Simulation summary

r²SCAN+D4 run on CuF3 (Im-3) finished: mean density of states in a window of roughly ±0.4 eV centred on EF = 0.362 states/eV per atom
mBEEF run on AgAuMg2Ba(100) surface (I4mm), 8.9 Å film finished: WF = 3.36 eV
PBEsol+DMFT run on 1T-VSe2 (P-3m1) finished: largest long-lived d-shell local moment in the paramagnetic state = 0.703 μ_B, largest instantaneous d-shell moment m_inst = 1.964 μ_B
DFT-r2SCAN run on Zn2CaP2 (P-3m1) finished: V/N = 19.0 A^3/atom [observed: volume 19.31 Å³/atom (diffraction)]
r²SCAN+SOC run on WTa2Se4Te2 (P3m1), iodine incorporated on the selenium sublattice (I(Se)) (site 2 of 4), 1 in 16 (remark: doubtful: it includes the strain energy of another functional's geometry) finished: substitution energy = 0.22 eV
TM run on AgAlTe2 (I-42d), Pb substituting for Ag, 1 in 8 finished: calculated largest eigenvalue gap in the neighborhood of the Fermi level = 0.991 eV, calculated energy of the lowest unoccupied state relative to the highest occupied state = 0.000 eV [observed: undoped AgAlTe2 (chalcopyrite, I-42d): band gap 2.35 eV]
r²SCAN+rVV10 run on Y2Au2Bi (P4/mbm) finished: V/N = 24.1 A^3/atom
DFT (LDA) run on Co2MnSe6 (C2/m), sheet, 1 layer finished: mean density of states in a window of roughly ±0.2 eV centred on EF = 0.436 states/eV per atom, spin polarization P close to the Fermi level = 4.71 %, largest local magnetic moment (spin contribution) = 2.876 μ_B
optB86b-vdW run on ordered In0.875Ga0.125As0.875Sb0.125 (Cm), cadmium incorporated on the indium sublattice (Cd(In)) (site 1 of 5), 1 in 14 (remark: doubtful: it includes the strain energy of another functional's geometry) finished: substitution energy = 0.61 eV
DFT-r2SCAN run on Sc2NO(001) surface (C2/c), 4.4 Å film finished: surface energy = 1.40 J m⁻²
DFT-r2SCAN run on GaPtBa(001) surface (P213), 3.4 Å film finished: WF = 2.93 eV
DFT-PBEsol run on Li2LaSbO4 (Imma) finished: V/N = 13.6 A^3/atom
DFT-HSE06 run on CaSr2P4(010) surface (Fdd2), 12.8 Å film finished: calculated band gap = 1.61 eV
PET-OMat-S (machine-learned potential) run on WTa2B2 (P4/mbm) finished: bulk modulus = 287 GPa
r²SCAN+SOC run on Sc5As3 (P63/mcm) finished: mean density of states in a window of roughly ±0.4 eV centred on EF = 0.711 states/eV per atom
DFT-PBEsol run on CoLi17O18 (C2), middle pair (remark: doubtful: two programs disagree under PBEsol) finished: binding energy Eb of the defect pair (negative for attraction) = -1.921 eV
v2-sregTM run on Zn2AgPt3 (P4/mmm) finished: mean density of states in a window of roughly ±0.4 eV centred on EF = 0.297 states/eV per atom
r²SCAN+rVV10 run on ordered InP0.5Sb0.5 (Pm), neutral phosphorus-site vacancy (V(P)) (site 1 of 3), 24-atom cell finished: calculated energy of the lowest unoccupied state relative to the highest occupied state = 0.000 eV
rev-vdW-DF2 run on ordered Sn0.5Ge0.5 (P-1), antimony incorporated on the tin sublattice (Sb(Sn)) (site 2 of 3), 1 in 12 finished: mean density of states in a window of roughly ±0.4 eV centred on EF = 0.170 states/eV per atom
DFT-PBEsol run on Al4YMg(100) surface (Immm), 4.5 Å film finished: WF = 4.15 eV
PBEsol+DMFT run on Al4Pt2Co (R-3m) finished: calculated band gap = 0.00 eV
HSEsol run on Mo2Se3Te (P3m1), neutral Se vacancy (site 1 of 3), 24-atom cell finished: calculated largest eigenvalue gap in the neighborhood of the Fermi level = 0.453 eV, calculated energy of the lowest unoccupied state relative to the highest occupied state = 0.453 eV [observed: Mo2Se3Te (alloy, P63/mmc): optical gap 1.42 eV (1 layer, photoluminescence peak)]
PET-OMat-S (machine-learned potential) run on Al3PdCa3Ge2 (P31m), silicon incorporated on the germanium sublattice (Si(Ge)), 1 in 6 finished: substitution energy = 0.34 eV
SevenNet-l3i5 (machine-learned potential) run on IrLaSbO (P4/nmm) finished: V/N = 20.9 A^3/atom